Simulation summary

In3GaO6 in R3 | DFT-PBEsol | lattice parameter a 5.379 Å | c 14.19 Å | density ρ 7.146 g/cm^3 | mean nearest-neighbour distance 2.047 Å | min. O–1NN distance 1.972 Å | longest center-to-vertex distance in the O coordination polyhedron 2.271 Å
GdYPt2Sn2 in R3m | DFT-PBEsol | magnetization M 1.3 μB per atom
PdNi in Pmmn, spins ferromagnetic | DFT (LDA) | D(E) averaged from about 0.4 eV below to about 0.4 eV above E_F 1.520 states/eV per atom | spin polarization around the Fermi energy -50.98 % | maximum atom-resolved spin moment 0.742 Bohr magnetons
rock salt PbSe in Fm-3m | vdW-DF-cx | Poisson's ratio (Hill) 0.264 | isotropic aggregate V_P 3.424 km/s | speed of sound (shear waves, polycrystal) 1.939 km/s | elastic Debye temperature θ_D 208.2 K; vs measured: Poisson's ratio 0.29 (300 K, from measured sound speeds, ultrasonic pulse-echo), longitudinal speed of sound 3220 m/s (NaCl type), transverse speed of sound 1750 m/s, or 1.75 km/s (300 K, ultrasonic pulse-echo), Debye temperature 138 K (cubic, single crystal)
double perovskite Cs2AgAsCl6 in Fm-3m | DFT-PBE | formation energy from the elements -1.2 eV atom⁻¹
TiNi3Al8 in C222 | DFT-PBEsol | volume 15 Å³/atom
Sr4Bi2O in I4/mmm | DFT-PBEsol | minimum optical phonon frequency ω_min at the Γ point (imaginary modes negative) -51.62 1/cm
Mg2ZnO3 in P63mc | BLYP (remark: doubtful: it includes the strain energy of another functional's geometry) | formation energy from the elements -2.4 eV atom⁻¹
TaTe2 in R-3m, -3% uniaxial strain along [11-20] | DFT (LDA) (remark: without LO-TO splitting) | ω_max(Γ) 223 1/cm
HfZr3O8 in Pmm2, [010] axis strained uniaxially by -2.4% | GLLB-SC | theoretical minimum vertical band gap 7.323 eV
cubic perovskite PbSnO3 | PBE0@PBE | theoretical minimum vertical band gap 4.476 eV; vs measured: PbSnO3 (Fd-3m): band gap 2.8 eV (powder, UV-vis diffuse reflectance)
NbWTiS6, atomically thin sheet | DFT-r2SCAN (remark: doubtful: it includes the strain energy of another functional's geometry) | formation energy from the elements -1.1 eV atom⁻¹
AlGa3Bi4 in P-43m | PET-MAD-S 1.6 (machine-learned potential) | formation energy from the elements 0.0 eV atom⁻¹
TiCrCN in R3m | PET-OMat-S (machine-learned potential) (remark: not the ground state) | formation energy from the elements -0.7 eV atom⁻¹
Sr2ZrNbO6 in P4/mmm | DFT-PBEsol | D(E) averaged from about 0.2 eV below to about 0.2 eV above E_F 0.206 states/eV per atom
CrNbVN3 in P-62m | DFT-PBEsol | magnetization M 0.2 μB per atom